{"compound": "InScO3", "space_group": "R3c", "method": "WC", "computed E_g^dir [eV]": 2.592}
{"compound": "TiSnS4", "space_group": "P-3m1", "system": "in the unit cell of HfSnS4", "method": "DFT-LDA", "computed E_g^dir [eV]": 0.484}
{"compound": "GaAlTe2", "system": "2D sheet, biaxial in-plane strain ε = +0.8%", "method": "PBE+D3(BJ)", "computed E_g^dir [eV]": 2.187}
{"compound": "InGa3Al2N6", "space_group": "Cm", "system": "[100] axis strained uniaxially by -2%", "method": "GGA-PBEsol", "computed E_g^dir [eV]": 1.878}
{"compound": "SiC", "space_group": "P3m1", "system": "biaxial ε_∥ = +0.75%, (0001) plane", "method": "PBE+D3(BJ)", "computed E_g^dir [eV]": 2.909, "observed": "unstrained SiC (3C, F-43m): smallest direct gap = 6.0 eV (298 K)"}
{"compound": "zinc-blende GaP", "space_group": "F-43m", "method": "B3LYP", "computed E_g^dir [eV]": 2.796, "observed": "smallest direct gap = 2.8 eV (zincblende, Γ15v to Γ1c)"}
{"compound": "Sc4GaN5", "space_group": "C2/m", "method": "GGA-PBEsol", "computed E_g^dir [eV]": 1.224}
{"compound": "HfZrO4", "space_group": "Pmmn", "method": "GGA-PBE", "computed E_g^dir [eV]": 4.315}
{"compound": "CdZnSeTe", "space_group": "Pmm2", "system": "(001) biaxial strain, ε_∥ = +2%, ε_⊥ = 0", "method": "DFT-LDA", "computed E_g^dir [eV]": 0.440}
{"compound": "BN", "space_group": "P63/mmc", "system": "biaxial ε_∥ = -1%, (0001) plane", "method": "HSE06@PBE", "computed E_g^dir [eV]": 5.004, "observed": "BN (hexagonal layered, P63/mmc): smallest direct gap = 6.36 eV (film, 300 K, photocurrent excitation spectroscopy)"}
{"compound": "InAlAs2", "space_group": "P3m1", "system": "+1.2% uniaxial strain along [0001]", "method": "HSE06@PBE", "computed E_g^dir [eV]": 1.062}
{"compound": "KAgAlF5", "space_group": "Pmmm", "system": "shear strain of +1.12% between the [001] and [100] directions", "method": "r2SCANh", "computed E_g^dir [eV]": 4.892}
{"compound": "InGaPAs", "space_group": "P3m1", "system": "biaxial ε_∥ = -0.5%, (11-20) plane", "method": "r2SCAN+D4", "computed E_g^dir [eV]": 0.753}
{"compound": "K3LiO2", "space_group": "Pn-3m", "system": "at a pressure of 8 GPa", "method": "WC", "computed E_g^dir [eV]": 2.001}
{"compound": "In2Ge2O7", "space_group": "Fd-3m", "system": "at 6 GPa", "method": "PBEsol+D3(BJ)", "computed E_g^dir [eV]": 1.651, "observed": "In2Ge2O7 (C2/m) at ambient pressure: band gap = 4.43 eV"}
{"compound": "vacancy-ordered double perovskite Cs2SnBr6", "method": "GW (G0W0@PBE)", "computed E_g^dir [eV]": 3.221}
{"compound": "LiZnPS4", "space_group": "I-4", "method": "r²SCAN", "computed E_g^dir [eV]": 3.503}
{"compound": "Ag2TaNbO6", "space_group": "C2", "system": "on the lattice of Na2TaNbO6", "method": "HSE06@PBE", "computed E_g^dir [eV]": 3.991}
{"compound": "ZnAl2O4 spinel", "space_group": "Fd-3m", "system": "[111] axis strained uniaxially by +0.75%", "method": "HSE06@PBE", "computed E_g^dir [eV]": 5.851}
{"compound": "WMo3S8", "space_group": "Pmm2", "system": "biaxial ε_∥ = +1.5%, (010) plane", "method": "GFN1-xTB (tight binding)", "remark": "doubtful: it relaxed to a cell whose proportions differ from the given one's by over 8%", "computed E_g^dir [eV]": 1.085}
{"compound": "Li16Nb2N8O", "space_group": "R-3", "system": "(0001) biaxial strain, ε_∥ = +1.6%, ε_⊥ = 0", "method": "GGA-PBE", "computed E_g^dir [eV]": 3.489}
{"compound": "LaAlO3", "space_group": "P63/mmc", "method": "HSEsol", "computed E_g^dir [eV]": 4.811, "observed": "LaAlO3 (perovskite, R-3c): band gap = 5.6 eV"}
{"compound": "SnMgO2", "space_group": "P4/nmm", "method": "DFT-LDA", "computed E_g^dir [eV]": 1.667}
{"compound": "SrZrO3", "space_group": "P4mm", "method": "GW (G0W0@PBEsol)", "computed E_g^dir [eV]": 5.490}
{"compound": "BaPbHf2O6", "space_group": "Pmm2", "method": "HSE", "computed E_g^dir [eV]": 5.041}
{"compound": "InGa2P3", "space_group": "P63mc", "method": "HSE", "computed E_g^dir [eV]": 1.679}
{"compound": "Sr2HfSnO6", "space_group": "Fm-3m", "method": "GW (G0W0@PBE)", "computed E_g^dir [eV]": 5.668}
{"compound": "InAlSb2", "space_group": "P3m1", "method": "PBE+D3(BJ)", "computed E_g^dir [eV]": 0.350}
{"compound": "HfNF", "space_group": "F-43m", "system": "[111] axis strained uniaxially by -1.2%", "method": "r2SCAN+D3(BJ)-ATM", "computed E_g^dir [eV]": 4.675}
{"compound": "matlockite PbFCl", "method": "r²SCAN", "computed E_g^dir [eV]": 3.922, "observed": "optical gap = 4.59 eV (single crystal, transmission edge)"}
{"compound": "CsAgO", "space_group": "Cmcm", "system": "in the unit cell of CsAuO", "method": "PBE0@PBE", "computed E_g^dir [eV]": 3.599}
{"compound": "ZnO", "space_group": "P42/mnm", "method": "GGA-PBEsol", "computed E_g^dir [eV]": 0.686, "observed": "ZnO (wurtzite, P63mc): band gap = 3.2 eV"}